{"compound": "PbSe", "space_group": "I4/m", "method": "r²SCAN", "average volume per atom [Å3/atom]": 34, "measured": "PbSe (Fm-3m): volume 28.71 Å³/atom (diffraction)"}
{"compound": "Te2Cl", "space_group": "Pnma", "method": "HSEsol", "net spin moment [Bohr magnetons per atom]": 0.0}
{"compound": "CuGd2KS4", "space_group": "Cmcm, No. 63", "method": "r²SCAN", "average volume per atom [Å3/atom]": 23}
{"compound": "CrRa2F6", "space_group": "I4/mmm, No. 139", "method": "r2SCAN+U", "remark": "the magnetic order is undecided", "largest site-resolved magnetic moment [Bohr magnetons]": 3.09, "saturation magnetization [T]": 0.32, "lowest energy among non-FM spin configurations, referenced to FM [meV per magnetic atom]": 0.0}